First-principles data

Calculations on tetragonal BaTiO3 (space group P4mm) ((100) in-plane biaxial strain of -1.5%) with PBEsol yield an atomic volume of 12.5 Å³/atom. In the lab, unstrained BaTiO3 (P4mm) shows a volume of 12.85 Å³/atom (diffraction). Calculations on rhombohedral SnGeSb2Te5 (space group R3m) ((0001) in-plane biaxial strain of -1.2%) with r2SCAN+rVV10 yield an atomic volume of 31.4 Å³/atom. Calculations on trigonal GaAl2N2As (space group P3m1) with PBE yield an atomic volume of 14.6 Å³/atom. Calculations on orthorhombic CoWP (space group Pnma) (-1% [010] uniaxial strain) with CHGNet 0.3.0 (machine-learned potential) (remark: doubtful: it relaxed to a cell whose proportions differ from the given one's by over 8%) yield an atomic volume of 12.2 Å³/atom. Calculations on tetragonal Fe4CoNi3 (space group P4mm) ((100) in-plane biaxial strain of +2.4%) with PBEsol yield an atomic volume of 11.1 Å³/atom. With rSCAN, we obtain for trigonal In3As2Sb (space group P3m1) an atomic volume of 30.7 Å³/atom. Calculations on MgZnO2 (space group P3m1) with PET-OMAD-S (machine-learned potential) yield an atomic volume of 11.9 Å³/atom. With PBE+D3(BJ), we obtain for monoclinic HfTiS4 (space group P2/m) an atomic volume of 19.8 Å³/atom. Calculations on cubic PdCuNiSn (space group F-43m) (at 7.5 GPa) with vdW-DF yield an atomic volume of 15.0 Å³/atom. Calculations on orthorhombic BiSbTe3 (space group Pmc21) with PBE+D3(BJ) yield an atomic volume of 32.5 Å³/atom. Calculations on InB3Al2N6 (space group P3m1) with PBE yield an atomic volume of 9.1 Å³/atom. Calculations on cubic Cs2NaAlCl6 (space group Fm-3m) with PBEsol yield an atomic volume of 26.6 Å³/atom.